monoclinic LaS₂ / vdW-DF-cx / enthalpy of formation: -2.01 eV atom⁻¹; vs experimental value: LaS2 (phase not stated): formation enthalpy = -156.7 kcal/mol (298 K)
CoWF6 [R-3] / r2SCAN+U / enthalpy of formation: -2.57 eV atom⁻¹
La2Co2I [P63/mmc] / PBE / total magnetic moment per atom: 0.00 μ_B/atom
rhombohedral Mn₅O₈ [R-3m] / r2SCAN+U / total magnetic moment per atom: 0.00 μ_B/atom
SmAl2Sn2 [P-3m1] / r2SCAN / volume per atom: 25.8 Å³ per atom
KMn3CuP3 [Pmmn] / r2SCAN / enthalpy of formation: -0.47 eV atom⁻¹
monoclinic Cs₂HfF₆ [C2/c] / r2SCAN / volume per atom: 17.7 Å³ per atom; vs experimental value: Cs2HfF6 (P-3m1): volume = 19.65 Å³/atom (diffraction)
alpha-KHF2 [I4/mcm] / PBE / bulk modulus K: 24 GPa; vs experimental value: bulk modulus = 25.1 GPa (powder)
cubic Cs₃Br [Pm-3m], spin-paired calculation / r2SCAN+rVV10 / enthalpy of formation: -0.90 eV atom⁻¹
tetragonal K₂MnBr₆ [I4/m] / r2SCAN / maximum atomic magnetic moment μ_max: 3.18 μ_B / volume magnetization μ_0M: 0.00 T / energy of the lowest non-ferromagnetic order relative to the ferromagnetic state: -2 meV per magnetic atom
perovskite SrHfS₃, gap: HSE06, wavelength: 450, thickness: 500 / r2SCAN with independent particles and HSE06's gap, at long wavelengths / long-wavelength refractive index (IPA): 2.65 / long-wavelength birefringence in the independent-particle approximation: 0.041
Li2CrCl4 [Cmmm] / r2SCAN+U / ρ: 2.47 g cm⁻³ / E_hull (compound itself excluded from the hull): 16 meV per atom